Within evGW0 from r2SCAN, BaSrTi2O6 in Pmm2 is found to have a minimum direct band gap (evGW0) of 4.48 eV. When BaSrTi2O6 (alloy, Pm-3m) is measured, the smallest direct gap is 3.96 eV (film, optical transmittance).
KAg3O2 in Ima2 (temperature: 300) was studied in r2SCAN, where its phonon thermal conductivity κ_ph in the direction where it is highest, from the Boltzmann equation with r2SCAN at 300 K equals 1.93 W/m-K, its lattice thermal conductivity along the least conductive direction at 300 K (BTE, r2SCAN) equals 0.96 W/m-K, its ratio of largest to smallest principal lattice thermal conductivity at 300 K from the phonon Boltzmann equation at the r²SCAN level equals 2.02, its isotropic average of the lattice thermal conductivity tensor at 300 K without isotopic disorder (phonon Boltzmann equation, r2SCAN meta-GGA) equals 1.54 W/m-K, its mean fractional phonon linewidth ⟨Γ/ω⟩ at T = 300 K from r²SCAN equals 3.1 % and its relative coherence contribution to the lattice thermal conductivity at 300 K (r2SCAN) equals 14 %.
Within r2SCAN, SrCuTaS4 in I222 is found to have a calculated band gap of 1.87 eV.
Within PBEsol, ZrGa2Al in I4/mmm is found to have a resistivity of a square wire of width 8 nm at 300 K of 24.2 micro-ohm cm.
NaCa3SbO6 in R-3c was studied in r2SCAN, where its atomic volume equals 13.0 Å³/atom.
Within r2SCAN, Y2O2(CN2) in P-3m1 is found to have an atomic volume of 13.9 Å³/atom.
Within HSE06, CsInSe2 in I-42d is found to have a calculated min. direct gap of 2.26 eV.
Within r2SCAN, DyPd2Pb in Fm-3m (remark: 4f moments left out) is found to have a magnetization M of 0.00 μB per atom.
NaVF6 in P312 was studied in r2SCAN, where its calculated band gap equals 3.67 eV.
Within r2SCAN+rVV10, LuZrO3Cl in P4/nmm is found to have a lowest zone-centre optical mode frequency of 52 cm-1, a highest Γ-point phonon frequency including LO–TO splitting of 677 cm-1 and a lowest principal static relative permittivity of 9.95.
Within r2SCAN+D4, Bi2Te in P-3m1 is found to have a ρ of 9.00 g cm⁻³, an energy relative to competing phases of 155 meV/atom and a density of states at the Fermi energy of 0.59 per eV per atom.
BaNdO(BO3) in Amm2 was studied in r2SCAN, where its optical permittivity ε_opt equals 3.50, its lowest zone-centre optical mode frequency equals 42 cm-1, its highest Γ-point phonon frequency including LO–TO splitting equals 1367 cm-1 and its mean wavenumber of the polar vibrational modes equals 141 cm-1.
SrGa3 in I41/amd (wavelength: 633, thickness: 10) was studied in r2SCAN+rVV10, from the optical spectrum, where its plasma frequency of the conduction electrons equals 3.98 eV.
C49 HfSi2 in Cmcm was studied in r2SCAN, where its total solar absorptance of a smooth, flat surface equals 46 %, its localized surface plasmon resonance quality factor −ε_1/ε_2 at 800 nm equals 0.00, its reflectance R at λ = 800 nm equals 52 % and its visible light transmittance of a film 10 nm thick equals 18 %.
Within r2SCAN, for the best-conducting or the mean polarisation, Mg2Pd in Pnma is found to have an energy ħω_pl of the lowest plasma resonance (highest-conductivity or mean polarisation) of 9.51 eV.
Within r2SCAN+rVV10, CaTeF6 in P1 is found to have an atomic volume of 14.2 Å³/atom.
Bi(CO3)F in Amm2 was studied in HSE06, of the electrons alone, at long wavelengths, where its optical birefringence equals 0.322 and its refr. index equals 1.784.
Sr2(BH4)I3 in P3m1 was studied in LDA, where its formation enthalpy equals -1.00 eV per atom.
Within r2SCAN, LiAgTe in Pnma is found to have a magnetization M of 0.00 μB per atom.
Within PBEsol, from the optical spectrum, MgNiSb in Pnma (wavelength: 633, thickness: 10) is found to have a plasma frequency of the conduction electrons of 4.11 eV.
ScPdAs in P63mc was studied in r2SCAN+rVV10, where its atomic volume equals 17.5 Å³/atom.
Within r2SCAN, BaPtSn3 in I4mm is found to have a phonon-limited resistivity at 300 K along the most conductive direction (r2SCAN) of 19.47 micro-ohm cm, a resistivity anisotropy ρ_max/ρ_min (r2SCAN) of 1.38, a ρ_ph(77 K) from Ziman's formula with r2SCAN of 4.32 micro-ohm cm, a phonon-limited (1/ρ)(dρ/dT) at T = 300 K from r2SCAN of 0.35 % per K, a Drude relaxation time at 300 K (r2SCAN) of 12.6 fs and a Drude plasma frequency calculated with r2SCAN of 4.26 eV.
ThAuSn in P3m1 was studied in r2SCAN, where its formation enthalpy equals -0.73 eV per atom.
Ge2TeSe in Cm was studied in rev-vdW-DF2, where its atomic volume equals 25.3 Å³/atom.